{"formula": "MgCr2O4", "sg": "Fd-3m", "xc": "RPBE", "computed Eg (direct) [eV]": 1.82, "experimental value": "MgCr2O4 (Fd-3m): band gap = 2.98 eV (nanostructure)"}
{"formula": "wittichenite Cu3BiS3", "case": "single point on the r2SCAN geometry", "xc": "HISS", "computed Eg (direct) [eV]": 2.22, "experimental value": "Cu3BiS3 (P212121): smallest direct gap = 1.18 eV (film, 80 K, optical absorption onset)"}
{"formula": "iridarsenite (iridium diarsenide)", "sg": "P21/c, #14", "case": "single point on the r2SCAN geometry", "xc": "LC-ωPBE", "computed Eg (direct) [eV]": 5.82}
{"formula": "K2Zn(CN)4", "sg": "Fd-3m", "xc": "HSEsol", "computed Eg (direct) [eV]": 7.90}